Calculated properties

When monoclinic gallium oxide (under uniaxial strain of +1% in the [010] direction) is calculated with GFN1-xTB (tight binding), the volume per atom is 11 A^3/atom. In the lab, unstrained Ga2O3 (C2/m) shows a volume of 10.44 Å³/atom (273 K, diffraction).
We ran PBE on AuSbTe₂ in R3m, #160 ((112̄0) in-plane biaxial strain of -1.5%) and found that its volume per atom is 27 A^3/atom.
We ran SCAN on Pb₂SSe in P4/mmm, #123 ((001) in-plane biaxial strain of +2.4%) and found that its volume per atom is 29 A^3/atom.
We ran PBEsol on B₂AlN₃ in P3m1, #156 and found that its volume per atom is 7 A^3/atom.
We ran PBEsol on Mn₃LiKO₆ in C2, #5 (under an applied pressure of 4 GPa) and found that its volume per atom is 11 A^3/atom.
When Fe (iron) in I4/mmm, #139 ((001) in-plane biaxial strain of +2%) is calculated with PBE, the volume per atom is 11 A^3/atom. In the lab, unstrained Fe (Im-3m) shows a volume of 11.77 Å³/atom (300 K, diffraction).
When Ni₁₂FeMn₃ in P4/mmm, #123 is calculated with MEAM (force field), the volume per atom is 11 A^3/atom.
When Ti₆HfN₇ in I4/mmm, #139 ((001) in-plane biaxial strain of +1%) is calculated with r2SCAN, the volume per atom is 10 A^3/atom.
We ran LDA on Ga8NAs4Sb3 in P3m1 and found that its volume per atom is 23 A^3/atom.
We ran PBEsol on A15 Nb₃Sb ((111) in-plane biaxial strain of -2%) and found that its volume per atom is 18 A^3/atom. In experiments on unstrained Nb3Sb (Pm-3n), the volume is 18.24 Å³/atom (diffraction).
When WTi in Pm3̄m, #221 ((001) in-plane biaxial strain of -0.5%) is calculated with PBE, the volume per atom is 16 A^3/atom.
When Al5P3As2 in R3m is calculated with PBE, the volume per atom is 22 A^3/atom.
When VTaCN in P3m1, #156 is calculated with PET-OMat-S (machine-learned potential), the volume per atom is 10 A^3/atom.
When In2PAs in C2 is calculated with GFN1-xTB (tight binding), the volume per atom is 27 A^3/atom.
When InGa3O6 in Cm is calculated with LDA, the volume per atom is 11 A^3/atom.
We ran r2SCAN on Ta₂Si₃C₂Ge₃ in R3m, #160 and found that its volume per atom is 16 A^3/atom.
When SiSn in P3m1, #156 is calculated with GFN1-xTB (tight binding), the volume per atom is 27 A^3/atom.
We ran PET-MAD-S 1.6 (machine-learned potential) on InAg₂Mg in Fm3̄m, #225 (under uniaxial strain of -3% in the [111] direction) and found that its volume per atom is 18 A^3/atom.
We ran WC on tetragonal strontium titanate in I4/mcm, #140 and found that its volume per atom is 12 A^3/atom. Experiment gives it a volume of 11.84 Å³/atom (diffraction).
When Hg₂SSe in P4̄m2, #115 is calculated with PBE, the volume per atom is 29 A^3/atom.
We ran PET-OMat-S (machine-learned potential) on FeBi₂ScO₆ in R3, #146 ((0001) in-plane biaxial strain of -2.4%) and found that its volume per atom is 13 A^3/atom.
We ran r2SCAN on AgLiBaGeSe₄ in I4̄, #82 (under uniaxial strain of +1% in the [001] direction) and found that its volume per atom is 26 A^3/atom.
We ran PET-OMat-S+D3(BJ) (machine-learned potential) on rh-indium oxide and found that its volume per atom is 13 A^3/atom. Experiment gives it a volume of 12.61 Å³/atom (diffraction).
When ε-dititanium nitride in P4₂/mnm, #136 is calculated with PET-OMAD-S (machine-learned potential), the volume per atom is 12 A^3/atom. In the lab, Ti2N (P42/mnm) shows a volume of 12.37 Å³/atom (diffraction).